RuIn₃ (P4₂/mnm), +0.8% axial strain in the [110] direction by HSE06 hybrid DFT → calculated direct band gap 1.083 eV
HgHfF₆ (R-3) by DFT (PBEsol) (remark: doubtful) → direction-averaged hole mass mh (harmonic mean) 1.153 mₑ
Zr₂O (P-3m1) by r2SCAN meta-GGA → volume per atom 16.1 A^3/atom
P₂O₂S (P-3m1) by vdW-DF-cx → volume per atom 14.2 A^3/atom
BaCaAu₂Zn₂ (P-3m1) by DFT (PBEsol) → stiffness matrix element C33 53.14 GPa, stiffness matrix element C44 13.06 GPa, Poisson's ratio (Voigt–Reuss–Hill average) 0.369, longitudinal sound velocity vl (polycrystalline) 2.970 km/s, transverse elastic wave velocity in the polycrystal 1.352 km/s, ΘD (elastic) 158.0 K
Ni₂In (Fd-3m) by r2SCAN meta-GGA → volume per atom 13.6 A^3/atom [measured: Ni2In (P63/mmc): volume = 13.56 Å³/atom (diffraction)]
EuAg₂Zn₂ (I4/mmm) by DFT (PBEsol) → mean density of states in a window of roughly ±0.2 eV centred on EF 1.050 states/eV per atom, spin polarization near the Fermi level 52.47 %, highest spin moment of any atom 6.810 Bohr magnetons
Ru₂Pt (Immm) by r2SCAN meta-GGA → softest optical mode frequency at q = 0 (negative if unstable) 125.2 cm⁻¹, electron-phonon coupling constant λ 0.410, conduction-electron mean free path at 300 K 7.455 nm
PbHg₂ZnS₄ (R3m), in the CdHg₂ZnS₄ lattice by r2SCAN meta-GGA → mean nearest-neighbour distance 2.452 Å, mean Pb-site bond distance (CN = 4) 2.746 Å
GaBrI₂ (C2/m), P = 1.5 GPa by r2SCAN+D3(BJ) → volume per atom 35.9 A^3/atom
C2MgN2S2 (P21/c), on the lattice of C2HgN2S2 by HSE06+D3(BJ) → softest optical mode frequency at q = 0 (negative if unstable) -45.12 cm⁻¹
Y₂Zn₂NiPtGe₄ (C222) by DFT (PBEsol) → bulk modulus 117 GPa